Simulation summary

Formula  Symmetry  System  Method  Remark  Volume [Å³ per atom]  experimental value
G-phase MnAl12  -  -1.5% uniaxial strain along [111]  GGA-PBEsol  -  15.6  -
Sn2S3Te  P3m1, No. 156  -  r2SCAN+D3(BJ)  -  25.2  -
Hf6PbAs2  P3, No. 143  -  r²SCAN  -  20.3  -
L12 Pt3Sn  Pm-3m  +1% uniaxial strain along [111]  GGA-PBEsol  -  16.1  unstrained Pt3Sn (Pm-3m): volume = 16.00 Å³/atom (diffraction)
FeIrPt6  I4/mmm, No. 139  -  GGA-PBEsol  -  14.5  -
Sc4PAsBi2  P2/m, No. 10  -  OFR2  -  22.6  -
Mn4GaSi3  R3, No. 146  -  SevenNet-l3i5 (machine-learned potential)  -  12.0  -
D022 TaPd3  -  at 5 GPa  PET-OMAD-S (machine-learned potential)  -  14.6  TaPd3 (I4/mmm) at ambient pressure: volume = 15.01 Å³/atom (diffraction)
CdS  R3m, No. 160  -  r²SCAN  -  25.4  CdS (F-43m): volume = 24.81 Å³/atom (diffraction)
Cd4SnSTe4  R-3m, No. 166  -  r²SCAN  -  27.2  -
TiMnIrPd  P4_2/mmc, No. 131  -  MS1  -  14.4  -
Fe3CoMn2  C2/m  +1.6% biaxial strain in the (001) plane  CHGNet 0.3.0 (machine-learned potential)  -  10.7  -
CaLaIrZn  Amm2  -  r²SCAN  -  24.6  -
Nb6MoPd  Cmmm, No. 65  at 12 GPa  MACE-MPA-0 (machine-learned potential)  -  16.6  -
PuRhAl  P-62m, No. 189  -  GGA-PBEsol  not the ground state  18.3  -
CaMg2S3  C2/m, No. 12  -  PET-OMat-S (machine-learned potential)  -  19.6  -